Simulation summary

K<sub>3</sub>TeO<sub>4</sub>Cl (P-43m)
functional: GGA-PBEsol
lowest Γ-point phonon frequency excluding acoustic modes (imaginary reported as negative): 74.94 cm^-1
⟨ε<sub>∞</sub>⟩: 2.538
isotropically averaged refractive index n(λ → ∞): 1.593
double refraction (n<sub>e</sub> − n<sub>o</sub>): 0.000

AgAl<sub>3</sub>As<sub>2</sub>Te<sub>2</sub> (P-4m2)
functional: PET-OMAD-S (machine-learned potential)
bulk elastic modulus: 57 GPa

PbGeS<sub>2</sub> (R-3m)
functional: RPA@r2SCAN
formation energy: -0.40 eV atom⁻¹

Lu<sub>2</sub>CN<sub>2</sub>O<sub>2</sub> (P6<sub>3</sub>/mmc)
functional: mBEEF
remark: doubtful: it includes the strain energy of another functional's geometry
formation energy: -2.35 eV atom⁻¹

Pd<sub>4</sub>S (P-42<sub>1</sub>c), [110] axis strained uniaxially by +2%
functional: HSE06 hybrid DFT
lowest Γ-point phonon frequency excluding acoustic modes (imaginary reported as negative): 13.52 cm^-1

CsLi<sub>2</sub>P (R-3m)
functional: PBEsol+D3(BJ)
lowest Γ-point phonon frequency excluding acoustic modes (imaginary reported as negative): 50.42 cm^-1

ScGaAl<sub>2</sub>N<sub>4</sub> (Pmm2), ε<sub>biax</sub> = +1% in the (001) plane
functional: HSE06 hybrid DFT
computed band gap: 3.83 eV

SrAg<sub>2</sub>GaSn (I4mm), lattice fixed to that of SrAg<sub>2</sub>GaGe
functional: HSE06 hybrid DFT
computed band gap: 0.00 eV

Y2ScInN4 (Cmmm), at 2 GPa
functional: GGA-PBEsol
atomic volume: 13.0 Å^3/atom

CaLu<sub>2</sub>Au<sub>3</sub> (P4/mmm)
functional: HSE06 hybrid DFT
computed band gap: 0.00 eV

PbAg2SiS3Se (P1)
functional: AM05
conduction-band effective mass: 0.51 m_e

Hf<sub>3</sub>CO<sub>2</sub> (Immm), lattice fixed to that of Hf<sub>3</sub>CN<sub>2</sub>
functional: r2SCAN meta-GGA
average nearest-neighbor distance: 2.236 Å
mean O-site bond distance (CN = 6): 2.319 Å

MgTeO4 (I-4)
functional: HSE06 hybrid DFT
remark: doubtful: two programs disagree under PBEsol
formation energy: -1.49 eV atom⁻¹

BaS<sub>3</sub> (Aea2)
functional: GGA-PBEsol
atomic volume: 27.2 Å^3/atom
expt.: BaS3 (P21212): volume = 24.16 Å³/atom (diffraction)

KScTe<sub>2</sub> (P6<sub>3</sub>/mmc)
functional: DFT-LDA
remark: without LO-TO splitting
maximum zone-center phonon frequency (no LO-TO splitting): 252 cm^-1

YZr<sub>2</sub>Rh<sub>3</sub> (P4/mmm)
functional: r2SCAN meta-GGA
formation energy: -0.85 eV atom⁻¹

In<sub>2</sub>B<sub>2</sub>AsSb<sub>3</sub> (Pmm2)
functional: PET-OMAD-S (machine-learned potential)
atomic volume: 23.8 Å^3/atom

LiMgPdSn-type VFeCoSi
functional: MACE-MPA-0 (machine-learned potential)
formation energy: -0.45 eV atom⁻¹

TaNi6Cd (P4/mmm)
functional: LAK
remark: doubtful: it includes the strain energy of another functional's geometry
formation energy: -0.01 eV atom⁻¹

Al<sub>3</sub>NP<sub>2</sub> (P-4m2)
functional: DFT-LDA
remark: doubtful: it includes the strain energy of another functional's geometry
formation energy: -0.79 eV atom⁻¹

Zr<sub>3</sub>Se<sub>4</sub>Te<sub>2</sub> (P-3m1)
functional: rev-vdW-DF2
lowest Γ-point phonon frequency excluding acoustic modes (imaginary reported as negative): 20.66 cm^-1

TiRuCN (I-4m2)
functional: SCAN
atomic volume: 9.8 Å^3/atom

Ga<sub>3</sub>AlN<sub>4</sub> (I-42m), [001] axis strained uniaxially by -1.5%
functional: CHGNet 0.3.0 (machine-learned potential)
atomic volume: 11.4 Å^3/atom

RbNaMgO<sub>2</sub> (C2/c), under 20 GPa
functional: HSE06 hybrid DFT
computed lowest direct band-gap energy E<sub>dir</sub>: 5.675 eV

Sr<sub>2</sub>ZnSi<sub>3</sub> (Cm)
functional: vdW-DF-cx
remark: doubtful: it includes the strain energy of another functional's geometry
formation energy: -0.40 eV atom⁻¹

NbTaMo<sub>4</sub> (Cmmm), shear strain of +4.5% between the [100] and [001] directions
functional: HSE06 hybrid DFT
remark: without LO-TO splitting
maximum zone-center phonon frequency (no LO-TO splitting): 284 cm^-1

Hg<sub>4</sub>CdSeTe<sub>4</sub> (R3m), shear strain of +2.4% between the [11-20] and [0001] directions
functional: r2SCAN meta-GGA
average nearest-neighbor distance: 2.791 Å
d<sub>min</sub>(Te–first shell): 2.823 Å
first-shell Te bond distance (max.): 2.853 Å

Rb2Sc2F4BrCl3 (I4mm)
functional: DFT-LDA
formation energy: -3.24 eV atom⁻¹

CaMg<sub>2</sub>As<sub>2</sub>O<sub>8</sub> (P-3)
functional: r2SCAN meta-GGA
remark: without LO-TO splitting
maximum zone-center phonon frequency (no LO-TO splitting): 1014 cm^-1

Ti2NbNi (P4/mmm)
functional: GGA-PBEsol
electronic density of states near the Fermi level (within about 0.2 eV): 1.012 states/eV per atom
mean Fermi speed: 3.181 10⁵ m/s
ħω_p (directional average): 5.119 eV
intraband plasma frequency ω<sub>p</sub> (E ∥ ab): 5.644 eV
intraband plasma frequency ω<sub>p</sub> (E ∥ c): 3.861 eV
product of resistivity and electron mean free path, averaged over directions: 7.915 10⁻¹⁶ Ω m²

BaLiCuSi (R3m), lattice fixed to that of BaPdCuSi
functional: GGA-PBEsol
ρλ perpendicular to the c-axis: 16.87 10⁻¹⁶ Ω m²
ρλ figure of merit for c-axis transport: 33.71 10⁻¹⁶ Ω m²

Ti4SnN2O (P-6m2)
functional: r2SCAN meta-GGA
electronic density of states near the Fermi level (within about 0.2 eV): 0.524 states/eV per atom